With GGA-PBEsol, we obtain for CdPrCsSe3 [Cmcm] a heat of formation of -1.34 eV/atom.
With GGA-PBEsol, we obtain for WMoIr2Co4 [Amm2] a net spin moment of 0.16 Bohr magnetons per atom.
Experiment gives MnBr2 (P-3m1) a band gap of 4.4 eV (film, 1 layer, 1.7 K, scanning tunnelling spectroscopy). Calculations on MnBr2 [C2/m] with TPSSh yield a calculated band gap of 3.38 eV.
With HSE12s, we obtain for FeIr6Cu [P4/mmm] (-1.2% uniaxial strain along [110]) an electronic DOS in a window of about ±0.2 eV centered on the Fermi energy of 0.631 states/eV per atom, a DOS spin polarization near EF of -34.22 % and a largest local magnetic moment (spin contribution) of 3.817 Bohr magnetons.
With HSE06@PBE, we obtain for Ga2SeS [R3m] (under biaxial strain of +1% in the (0001) plane) a calculated minimum direct energy gap of 1.816 eV.
Calculations on ScInSe2 [P4/mmm] with r²SCAN yield a mean atomic volume of 23.6 Å^3/atom.
Calculations on Nb2SrBa3O9 [P-3m1] (+2.4% [11-20] uniaxial strain, lateral dimensions fixed) with MS-PBEl (remark: doubtful: the result may have an error that comes from the set-up or the analysis) yield a CBM effective mass of 0.93 m_0.
In experiments on unstrained Bi2Ca4O (I4/mmm), c = 16.505 Å. Calculations on anti-K2NiF4-type Bi2Ca4O (ε_[100] = +1%, uniaxial) with HSE yield a unit-cell parameter c of 16.51 angstrom, a density ρ of 5.266 g/cm³, a mean NN distance of 2.715 angstrom, a shortest Ca–neighbor distance in the first coordination shell of 2.368 angstrom, a maximum first-shell Ca–neighbour separation r_max of 2.693 angstrom and an average Poisson strain of -0.205 %.
With Stillinger-Weber (force field), we obtain for HgZn7Se7Te [P3m1] (remark: without LO-TO splitting) a highest phonon wavenumber at q = 0 (without LO–TO splitting) of 329 cm^-1.
Measurements on Al4CO4 (Cmc21) find a volume of 12.46 Å³/atom (diffraction). Calculations on Al4CO4 [Cmc21] with r2SCAN+D4 yield a mean atomic volume of 12.3 Å^3/atom.
With PET-OMAD-S (machine-learned potential), we obtain for scheelite-type NaO4I (under biaxial strain of -1% in the (001) plane) a strain-induced change in total energy of 0.521 meV per atom and a mean in-plane stress σ∥ (positive = tensile) of -0.597 GPa.
With MACE-MPA-0+D3(BJ) (machine-learned potential), we obtain for Ga3AlN3P [Ima2] a K0 of 117 GPa.
In experiments on unstrained PdTe (P63/mmc), the volume is 21.17 Å³/atom (diffraction). With r2SCAN+rVV10, we obtain for PdTe [Fm-3m] (under biaxial strain of +1.5% in the (001) plane) a mean atomic volume of 21.9 Å^3/atom.
Calculations on Y5Rh2O12 [C2/m] (at 4 GPa) with HSE yield a largest local magnetic moment (spin contribution) of 0.819 Bohr magnetons.
Calculations on FeMn5 [Amm2] with HSE yield an electronic DOS in a window of about ±0.2 eV centered on the Fermi energy of 0.769 states/eV per atom.
In the lab, GaP0.5As0.5 (alloy, F-43m) shows a smallest direct gap of 2.04 eV (polycrystal, 1e+17 carriers per cm³, 300 K, electroreflectance). Calculations on CuPt-ordered Ga2PAs with GW (G0W0@PBE) yield a calculated minimum direct energy gap of 1.823 eV.
With GGA-PBEsol, we obtain for InCuPdZr [P-43m] an electronic DOS in a window of about ±0.4 eV centered on the Fermi energy of 0.405 states/eV per atom.
Calculations on Al5W2Ti [P4/mmm] (+1% [110] uniaxial strain, lateral dimensions fixed) with MACE-MPA-0 (machine-learned potential) yield a strain-induced change in total energy of 1.383 meV per atom and an axial stress under uniaxial loading (tensile positive) of 2.922 GPa.
With GGA-PBEsol, we obtain for AlLa2Si [Amm2] (under biaxial strain of -3% in the (010) plane) a mean atomic volume of 25.3 Å^3/atom.
Calculations on Al5Cu3NiPt [P4mm] with MACE-MPA-0 (machine-learned potential) yield a modulus of rigidity (Hill average) of 27.54 GPa, an aggregate Young's modulus Y (VRH) of 77.67 GPa, an elastic stiffness coefficient c11 of 147.4 GPa, an elastic stiffness coefficient c12 of 141.0 GPa, an elastic stiffness coefficient c13 of 142.4 GPa and an elastic stiffness coefficient c33 of 150.1 GPa.
With HISS, we obtain for AgCu2Al4 [R-3m] an electronic DOS in a window of about ±0.2 eV centered on the Fermi energy of 0.278 states/eV per atom.
With MACE-MPA-0 (machine-learned potential), we obtain for Al3InN2As2 [Cm] (remark: doubtful: it relaxed to a cell whose proportions differ from the given one's by over 8%) a mean atomic volume of 17.1 Å^3/atom.
Calculations on Ti2HfN2 [Immm] with optB88-vdW yield a mean atomic volume of 12.4 Å^3/atom.
Calculations on Pt5ScSb [P4/mmm] (under 3 GPa pressure) with r²SCAN yield an electronic DOS in a window of about ±0.2 eV centered on the Fermi energy of 0.148 states/eV per atom.